{"compound": "HfTeSe4", "space_group": "C2/m", "method": "r²SCAN+D3(BJ)", "volume [Å³ per atom]": 27}
{"compound": "rhombohedral Cd₄GeTe₅", "space_group": "No. 166", "method": "DFT-PBEsol", "volume [Å³ per atom]": 27}
{"compound": "trigonal InGaWO₆", "space_group": "No. 163", "system": "-0.5% strain applied along the [0001] axis", "method": "DFT-PBEsol", "volume [Å³ per atom]": 11}
{"compound": "tetragonal CuSn₃O₄", "space_group": "No. 99", "method": "rev-vdW-DF2", "volume [Å³ per atom]": 17}
{"compound": "beta-MnNi", "experimental value": "volume = 13.23 Å³/atom (diffraction)", "method": "DFT-PBEsol", "volume [Å³ per atom]": 12}
{"compound": "fcc Co", "system": "-1% strain applied along the [001] axis", "experimental value": "unstrained Co (Fm-3m): volume = 11.13 Å³/atom (diffraction)", "method": "PET-OMat-S (machine-learned potential)", "volume [Å³ per atom]": 11}
{"compound": "tetragonal CaCrRh₂", "space_group": "No. 123", "system": "at a pressure of 9 GPa", "method": "SevenNet-l3i5 (machine-learned potential)", "volume [Å³ per atom]": 15}
{"compound": "trigonal In₃Al₂BP₆", "space_group": "No. 156", "system": "at a pressure of 6 GPa", "method": "GFN1-xTB (tight binding)", "volume [Å³ per atom]": 21}